Ba3Al2Si2 (Immm): theory against experiment

Volume
- calculated, PET-OMAD-S (machine-learned potential): 30.21 Å³/atom
- calculated, PBE: 31.51 Å³/atom
- calculated, PET-MAD-S 1.6 (machine-learned potential): 31.45 Å³/atom
- calculated, PBEsol: 30.31 Å³/atom
- calculated, LDA: 29.33 Å³/atom
- calculated, MACE-MPA-0 (machine-learned potential): 31.34 Å³/atom
- calculated, r2SCAN+rVV10: 31.2 Å³/atom
- calculated, r2SCAN: 31.61 Å³/atom
- calculated, vdW-DF-C09: 30.43 Å³/atom
- calculated, PBE+D3: 30.85 Å³/atom
- measured: 29.86 Å³/atom (diffraction)